Computed values

Crystal  Symmetry  System  Functional  Remark  Result  experiment
Na6BiTeF  F-43m  -  DFT (r2SCAN)  -  net moment 0.0 μB/atom  -
MgLa2O4  P42/ncm  -  DFT (r2SCAN)  without LO-TO splitting  top optical phonon 674 cm-1  -
RaZnAsF  P4/nmm  -  r2SCAN+rVV10  -  volume 22 Å³/atom  -
ScRhCu3Zn  R3m  -  DFT (r2SCAN)  -  volume 13 Å³/atom  -
orthorhombic barium fluoride  Pnma  -  DFT (r2SCAN)  -  volume 18 Å³/atom  BaF2 (Fm-3m): volume 19.86 Å³/atom (diffraction)
antimony(III) oxide  Fd-3m  -  DFT (r2SCAN)  -  mean electron mass 0.69 m_e  -
InCdLiO3  C2/c  -  DFT (r2SCAN)  -  volume 12 Å³/atom  -
Th2CN  I41/amd  -  PBEsol, Reuss's bound at 300 K  -  Reuss bulk modulus at 300 K by PBEsol 159.8 GPa  -
AlReSi  P4/mmm  -  DFT (PBE)  -  spin polarisation of the current, negative for the minority spin 0.0 %  -
Cd2RbCsF6  P4/mmm  -  r2SCAN+rVV10  -  static permittivity 9  -
sodium hexafluoroniobate  Fm-3m  -  r2SCAN+rVV10  -  net moment 0.0 μB/atom  -
NbCuS2  P63mc  -  DFT (r2SCAN)  -  net moment 0.0 μB/atom  -
ZrAgCsTe3  Cmcm  -  hybrid DFT (HSE06)  -  theoretical least direct gap 0.32 eV  -
hafnium carbodiimide  Pnnm  -  r2SCAN, of the electrons alone, at long wavelengths  -  birefringence 0.615; refractive index 2.108  -
Au3Zr  Pmmn  -  DFT (r2SCAN)  -  volume 18 Å³/atom  -
BiAuNa2  Cmcm  -  DFT (r2SCAN)  -  net moment 0.0 μB/atom  -
BiAuCaKRb  P4/nmm  -  DFT (r2SCAN)  -  density 4.45 g/cm³; energy above competing phases 97 meV/atom; cohesive energy 2.48 eV/atom  -
molybdenum diphosphide  C2/m  -  DFT (r2SCAN)  -  volume 15 Å³/atom  -
trigonal rubidium hexafluorogermanate  -  -  DFT (r2SCAN)  without LO-TO splitting  top optical phonon 603 cm-1  -
SnCuSc  P63mc  -  r2SCAN+rVV10  -  volume 19 Å³/atom  -
Tc2NbTa  Fm-3m  -  DFT (r2SCAN)  -  phonon-limited resistivity at 300 K 4 μΩ cm  -
Sr2NbN3  Cmc21  gap: HSE06, wavelength: 589, thickness: 500  DFT (PBE)  -  theoretical Kane energy of the transition across the least direct gap 0.04 eV  -
ScIrSn  Pnma  -  r2SCAN, from the Fermi surface  -  mean plasma frequency 0.95 eV  -
LiN  Pmmm  -  DFT (r2SCAN)  -  volume 9 Å³/atom  -
LiNi4Sn5  P-6m2  -  phonons alone in r2SCAN, at 300 K  -  mean free path of electrons at 300 K in r2SCAN 11.1 nm  -
SrMg2P2  P-3m1  -  r2SCAN+rVV10  -  density 2.86 g/cm³; energy above competing phases -130 meV/atom; cohesive energy 3.69 eV/atom  -
Lu2OSI2  P21/m  -  r2SCAN+D4  -  density 6.24 g/cm³; energy above competing phases 67 meV/atom  -
hexagonal diiron phosphide  -  -  DFT (PBE)  -  energy of formation -0.5 eV/atom  formation enthalpy -160.3 kJ/mol, or -0.5538 eV/atom (298 K, relative to white phosphorus)
Ca2BaF6  Immm  -  hybrid DFT (HSE06)  -  static permittivity 9  -
FeLi2RbF6  R-3  -  r2SCAN+U  -  volume 14 Å³/atom  -
KSe  P63/mmc  -  r2SCAN+rVV10  -  energy of formation -1.1 eV/atom  -
BiBaLiTe  P4/nmm  -  r2SCAN+rVV10  -  width of the clear window above the lowest plasmon 0.00 eV; width of the hyperbolic range of photon energy 1.60 eV; chroma C* 23; lightness L* 50; redness a* 22; yellowness b* -8  -